At the r²SCAN level, NbP (Fm3̄m, cubic) (remark: doubtful: it includes the strain energy of another functional's geometry) shows an energy difference ΔE with respect to the I41md phase of 406.4 meV per atom.

At the PBEsol level, half-Heusler HfNiSi (+0.75% axial strain in the [001] direction) shows a strain energy of 0.613 meV per atom and a stress along the uniaxial loading direction (positive for tension) of 1.750 GPa.

According to LDA, a sheet of GeSb2Se4 (-0.75% biaxial strain in its plane) (remark: doubtful) has an E_vac − E_CBM of 4.69 eV.

According to MACE-MPA-0 (machine-learned potential), Pb₃HfTi₂O₉ (P3̄m1, trigonal) (remark: without LO-TO splitting) has a highest phonon wavenumber at q = 0 (without LO–TO splitting) of 801 cm⁻¹.

According to rev-vdW-DF2, ZrTi₂S₆ (P3̄m1, trigonal) has a formation energy of -1.53 eV per atom.

According to PBEsol, Fe3Co2Ni (Cmmm) has a volume per atom of 10.9 A^3/atom.

At the PBE level, MgCd₂ZnTe₄ (Cm, monoclinic) (+1% axial strain in the [001] direction) shows a largest Zn–ligand distance in the first coordination shell of 2.735 Å and an average transverse strain of -0.313 %.

At the PBEsol level, ordered CdS₀.₂Te₀.₈ (R3m, rhombohedral) (-0.8% axial strain in the [112̄0] direction) shows a volume per atom of 32.1 A^3/atom.

At the SevenNet-l3i5 (machine-learned potential) level, Cr4ZnSnC2 (P-6m2) shows a C44 of 39.06 GPa.

According to PBEsol, Nd₂O₂Se (P3̄m1, trigonal) (remark: not the ground state) has a calculated density of 7.215 g cm⁻³, a mean distance to the closest neighbouring atom of 2.454 Å, a lattice constant a of 3.918 Å, a lattice parameter c of 6.917 Å and a mean distance between the neodymium site and the 4 closest atoms of 2.333 Å. As measured, it has a = 3.975, c = 6.985 Å (diffraction).

According to PBEsol, SrCaCo₂O₅ (Pmmm, orthorhombic) has a magnetization M of 0.56 μB per atom.

At the optB86b-vdW level, Hf₅NbCN₅ (P3m1, trigonal) shows a density of states within about 0.4 eV of the Fermi energy of 0.304 states/eV per atom.

According to r²SCAN, SnSi₃C₂Ge₂ (Cmm2, orthorhombic) (under an applied pressure of 2.5 GPa) has a density of states within about 0.2 eV of the Fermi energy of 0.192 states/eV per atom.

At the PBE level, Sr2RuSnO6 (P4/mmm) (at 8 GPa) (remark: not the ground state; doubtful) shows a density of states within about 0.2 eV of the Fermi energy of 0.316 states/eV per atom, a near-EF spin polarization of -4.32 % and a max. atomic spin moment ms of 1.180 μB.

At the PBE level, InNbO4 (Pban) shows a volume per atom of 11.9 A^3/atom. In the lab, InNbO4 (P2/c) shows a volume of 11.96 Å³/atom (diffraction).

At the PBE0 level, YScO₃ (P3m1, trigonal) shows a calculated Eg^dir of 6.550 eV.